PBEsol+D3 gives LiCu4PBi2 (space group P4/mmm, tetragonal) (remark: doubtful: it includes the strain energy of another functional's geometry) a ΔE_f of 0.06 eV/atom. PBEsol predicts that LiOsSi2O6 (space group Fm-3m, cubic) has a ΔE_f of -0.76 eV/atom. MACE-MPA-0 (machine-learned potential) gives Ge4N4OS (space group Cm, monoclinic) a ΔE_f of -0.35 eV/atom. PBEsol gives Zr3Nb3SnSb (space group R3, rhombohedral) a ΔE_f of -0.31 eV/atom. PBE gives Mn2TlSb2 (space group Iba2, orthorhombic) a ΔE_f of 0.20 eV/atom. MACE-MPA-0 (machine-learned potential) predicts that La2MoSbSe2 (space group P-4m2, tetragonal) has a ΔE_f of -1.02 eV/atom. PBE+U gives Sr2MnOF6 (space group Cc, monoclinic) a ΔE_f of -3.43 eV/atom. revTPSS predicts that InSe (space group I4/mcm) (remark: doubtful: it includes the strain energy of another functional's geometry) has a ΔE_f of -0.45 eV/atom. Experimentally, InSe (phase not stated) has a formation enthalpy of -28 kcal/mol (298 K). MACE-MPA-0 (machine-learned potential) gives Pb2SnS2Se (space group Imm2, orthorhombic) a ΔE_f of -0.50 eV/atom. PBEsol gives σ-Ta2Al (space group P42/mnm, tetragonal) (remark: doubtful: it includes the strain energy of another functional's geometry) a ΔE_f of -0.23 eV/atom. As measured, it has a formation enthalpy of -34.2 kJ/mol, or -0.118 eV/atom (298 K, Knudsen effusion mass spectrometry). r2SCAN predicts that rock-salt lithium chloride has a ΔE_f of -2.08 eV/atom. In experiments on it, the formation enthalpy is -408.5 kJ/mol (compiled standard enthalpy). SevenNet-0 (machine-learned potential) gives TaNb2TiCo8 (space group P3m1, trigonal) a ΔE_f of -0.24 eV/atom. PBEsol gives Ba5Bi3 (space group P63/mcm) a ΔE_f of -0.91 eV/atom. LDA gives HfV (space group P-6m2) (remark: doubtful: it includes the strain energy of another functional's geometry) a ΔE_f of 0.42 eV/atom. PW91 predicts that CeMg2Si2-type BaPd2As2 (remark: doubtful: it includes the strain energy of another functional's geometry) has a ΔE_f of -0.73 eV/atom. r2SCAN gives Ti2SiN (space group R-3m, rhombohedral) a ΔE_f of -1.20 eV/atom. PBEsol predicts that ordered PbS0.5Se0.5 (space group C2/m, monoclinic) has a ΔE_f of -0.54 eV/atom. SevenNet-0 (machine-learned potential) predicts that HfSiSe4 (space group P-4m2, tetragonal) has a ΔE_f of -0.54 eV/atom. revTPSS predicts that HgBa2CdO4 (space group P4/mmm) (remark: doubtful: it includes the strain energy of another functional's geometry) has a ΔE_f of -1.59 eV/atom. PBE predicts that Ti2CoNiSi2 (space group P21/m, monoclinic) has a ΔE_f of -0.83 eV/atom. SevenNet-0 (machine-learned potential) predicts that PtAu4 (space group Im-3m) has a ΔE_f of 0.33 eV/atom. r2SCAN gives HfPtSe4 (space group C2/m, monoclinic) (remark: doubtful: it includes the strain energy of another functional's geometry) a ΔE_f of -0.92 eV/atom. r2SCAN gives Hf3Si3P8 (space group C2) a ΔE_f of -0.44 eV/atom. r2SCAN gives Na2GeSnO4 (space group P-6m2) (remark: doubtful: it includes the strain energy of another functional's geometry) a ΔE_f of -1.40 eV/atom. PBE gives Hf4MnPb2 (space group I4/mcm, tetragonal) a ΔE_f of -0.14 eV/atom. r2SCAN predicts that Mn2HgGe (space group Pmmm, orthorhombic) (remark: doubtful: it includes the strain energy of another functional's geometry) has a ΔE_f of 0.10 eV/atom. r2SCAN gives MgCd2Hg3Te6 (space group P3m1, trigonal) a ΔE_f of -0.46 eV/atom. PBEsol predicts that rorisite (CaFCl) (space group P4/nmm, tetragonal) has a ΔE_f of -3.23 eV/atom. PBE predicts that ZrVTi2Si4 (space group Pmm2, orthorhombic) has a ΔE_f of -0.46 eV/atom. LDA gives CoNi7Si3Ge (space group Pm, monoclinic) (remark: doubtful: it includes the strain energy of another functional's geometry) a ΔE_f of -0.56 eV/atom. PET-OMAD-S (machine-learned potential) predicts that Pd2LiBi (space group Fm-3m, cubic) has a ΔE_f of -0.44 eV/atom. LDA gives Pb3S2Se (space group I4/mmm) a ΔE_f of -0.57 eV/atom.